When wurtzite AlP (space group P63mc) (+2% uniaxial strain along [1-100], other dimensions held) is calculated with BLYP, the lowest optical phonon at the zone centre (negative if imaginary) is 113.8 cm⁻¹. When ordered WS0.75Se1.25 (space group Cm) (+3% uniaxial strain along [010]) is calculated with r2SCAN+rVV10, the calculated smallest direct gap is 1.434 eV. When ordered SnS0.2Se0.2Te0.6 (space group I4mm) (+3% biaxial strain in the (110) plane, other dimensions held) is calculated with DFT (PBE), the mean distance to the nearest neighbour is 2.909 Å, the shortest distance from Se to its first shell of neighbours is 2.781 Å and the longest distance from Se to its first shell of neighbours is 3.550 Å. We ran MACE-MPA-0 (machine-learned potential) on MgZn4CdTe6 (space group C2) and found that its volume is 31.7 Å³ per atom. We ran r2SCAN meta-GGA on RuZrN2 (space group P4/mmm) and found that its volume is 11.0 Å³ per atom. When titanium dioxide-B (-3% biaxial strain in the (001) plane) is calculated with PET-OMat-S (machine-learned potential), the energy relative to the unstrained cell is 23.06 meV/atom and the mean in-plane stress, positive in tension is -9.668 GPa. When zincblende Si0.5Ge0.5 (+1.8% shear strain between [110] and [001]) is calculated with r2SCAN meta-GGA, the mean distance to the nearest neighbour is 2.391 Å, the shortest distance from Ge to its first shell of neighbours is 2.391 Å and the longest distance from Ge to its first shell of neighbours is 2.412 Å. When FeNi (alloy, Fm-3m) is measured, the saturation moment per atom is 1.64 μB (magnetic induction). We ran rSCAN on FeNi (space group R-3m) and found that its magnetic moment is 1.76 μB per atom. Measurements on CaB6 (Pm-3m) find a formation enthalpy of -28.6 kcal/mol (298 K). When CaB6 (calcium hexaboride) (space group Pm-3m) is calculated with MACE-MPA-0 (machine-learned potential), the formation energy is -0.42 eV per atom. We ran DFT (PBEsol) on Al4Ba (space group I4/mmm) and found that its volume is 23.0 Å³ per atom. We ran DFT (PBEsol) on NbCrS2O10 (space group P4) and found that its magnetic moment is 0.19 μB per atom. We ran HSE06@PBE on GaIn2BN4 (space group Cm) and found that its calculated smallest direct gap is 1.293 eV. We ran PBE0 on NiAs-type manganese selenide and found that its magnetic moment is 0.00 μB per atom. When ordered Sc0.25Ga0.25Al0.5N (space group P-42m) is calculated with HSE06 hybrid DFT, the calculated smallest direct gap is 4.726 eV. When LiZn4PBi2 (space group P4/mmm) is calculated with DFT (PBEsol), the density is 5.620 g/cm³, the mean distance to the nearest neighbour is 2.616 Å, the lattice constant a is 4.272 Å, the lattice constant c is 11.61 Å and the mean distance from the Zn site to its 9 nearest neighbours is 2.827 Å. We ran SevenNet-0 (machine-learned potential) on Re2AuNaO8 (space group I-4) and found that its volume is 14.8 Å³ per atom. We ran DFT (PBE) on ordered Zn0.5Cd0.5WO4 (space group P2) (+1.6% uniaxial strain along [100], other dimensions held) (remark: doubtful) and found that its hole mass (harmonic mean over directions) is 2.433 m_e. When Ir (Fm-3m) is measured, the bulk modulus is 357 GPa. We ran r2SCAN meta-GGA on Ir (iridium) and found that its bulk modulus is 380 GPa. When ordered Bi2Se0.75Te0.25 (space group P3m1) is calculated with r2SCAN+D3(BJ), the lattice constant a is 4.266 Å, the lattice constant c is 24.20 Å, the density is 8.866 g/cm³ and the mean distance to the nearest neighbour is 3.017 Å. We ran r2SCAN meta-GGA on Co6WNb (space group P-6m2) (spins ferromagnetic) and found that its density of states within about 0.2 eV of the Fermi level is 0.437 states/eV per atom, its spin polarisation near the Fermi level is -31.37 % and its largest spin moment on one atom is 0.731 μB. Experiment gives unstrained TiH2 (phase not stated) a bulk modulus of 142 GPa. When TiH2 (space group Fm-3m) (on the lattice of ZrH2) is calculated with PET-OMat-S (machine-learned potential), the bulk modulus is 47 GPa. Measurements on Cr2CuSe4 (Fd-3m) find a volume of 19.72 Å³/atom (293 K, diffraction). We ran SevenNet-l3i5 (machine-learned potential) on spinel Cr2CuSe4 and found that its volume is 20.1 Å³ per atom. When SnO2 (tin dioxide) (space group P42/mnm) (on the lattice of WO2) is calculated with r2SCAN meta-GGA, the lowest optical phonon at the zone centre (negative if imaginary) is -47.49 cm⁻¹. As measured, unstrained BaF2 (fluorite, Fm-3m) has a band gap of 10.59 eV (low temperature). When BaF2 (barium fluoride) (space group Pnma) (on the lattice of PbF2) is calculated with HSE06@PBE, the calculated band gap is 9.37 eV. When Mg2C (space group Fm-3m) (-2.4% uniaxial strain along [001]) is calculated with r2SCAN+D4, the hole mass (harmonic mean over directions) is 0.439 m_e, the energy relative to the unstrained cell is 7.555 meV/atom and the uniaxial stress, positive in tension is -7.760 GPa. When BiPd2As (space group P-6m2) (on the lattice of Pd2BiSb) is calculated with DFT (PBE), the density of states at the Fermi level is 0.569 states/eV per atom and the mean Fermi velocity is 6.731 10⁵ m/s. When hexagonal Na3Sb (space group P63/mmc) (+1.5% biaxial strain in the (0001) plane, other dimensions held) is calculated with DFT (PBEsol), the hole mass (harmonic mean over directions) is 0.169 m_e, the energy relative to the unstrained cell is 1.242 meV/atom and the mean in-plane stress, positive in tension is 0.832 GPa. When ordered MgSi0.5Ge0.5N2 (space group Pc) (+0.75% biaxial strain in the (010) plane) is calculated with HSE06@PBE, the calculated smallest direct gap is 4.966 eV. When TiBiSc2O6 (space group R3) (on the lattice of TiBiFe2O6) is calculated with revPBE, the magnetic moment is 0.07 μB per atom. We ran r2SCAN meta-GGA on Ta2LuYO8 (space group C2) and found that its hole mass (harmonic mean over directions) is 1.852 m_e. We ran LDA (VWN) on BiMg3 (space group Pm-3m) (on the lattice of Mg3Sb) and found that its density of states within about 0.2 eV of the Fermi level is 0.367 states/eV per atom. We ran MACE-MPA-0 (machine-learned potential) on Cd3SSe2 (space group I-4m2) and found that its formation energy is -0.64 eV per atom.